Computed values

## monoclinic Cr3Se4(001) surface (C2/m, monoclinic), 5.7 Å slab
PBE results
work function: 5.13 eV

## InGaMgO4 (R3m)
LDA results
lattice constant a: 3.308 Å
lattice constant c: 25.01 Å

## AlGa2As2Sb(100) surface (I-4m2, tetragonal), 4.2 Å slab
PBE results
electron affinity: 3.93 eV

## InAlN2 (P3m1), (11-20) surface, 9.9 Å film
PBE results
electron affinity: 4.22 eV

## Ru (Fm-3m), (001) surface, 9.5 Å film
LDA results
remark: doubtful: it includes the strain energy of another functional's geometry
surface energy: 3.62 J/m2

## Al2InGaTeSe3 (Cm), sheet, 4 layers
HSE06@PBE results
calculated smallest direct gap: 1.625 eV

## Al2NP(11-20) surface (P3m1, trigonal), 5.2 Å slab
HSE06 results
calculated smallest direct gap: 2.474 eV

## Be3ZnSTe2Se (Cm)
PBE results
volume: 20.7 Å³/atom

## AlCdAgSc(110) surface (F-43m, cubic), 9.4 Å slab
PBEsol results
density of states within about 0.2 eV of the Fermi level: 0.512 states/eV per atom

## rock-salt ScS (Fm-3m), (110) surface, 7.3 Å film
r2SCAN results
surface energy: 1.11 J/m2

## PtMn3(0001) surface (P63/mmc, hexagonal), 7.9 Å slab
r2SCAN results
remark: doubtful
surface energy: 2.73 J/m2

## PbSe (Cmcm), sheet, 2 layers
LDA results
calculated band gap: 0.96 eV
experiment: bulk PbSe (phase not stated): band gap 0.26 eV (298 K, direct, at L, optical absorption)

## 4H-PbI2, atomically thin sheet, 1L nanosheet
PBE+D3(BJ) results
calculated smallest direct gap: 2.926 eV
experiment: PbI2 (P63mc): optical gap 2.58 eV (nanostructure, 3 layers, 3 nm, 4 K, exciton photoluminescence peak wavelength)

## NiAsSe(001) surface (P213, cubic), 8.8 Å slab
SevenNet-l3i5 (machine-learned potential) results
surface energy: 0.40 J/m2

## zincblende Sn0.5Ge0.5
PBEsol results
remark: doubtful
density of states within about 0.2 eV of the Fermi level: 0.066 states/eV per atom

## delta′-NbN(10-10) surface, 10.3 Å slab
BLYP results
remark: doubtful: it includes the strain energy of another functional's geometry
surface energy: 1.80 J/m2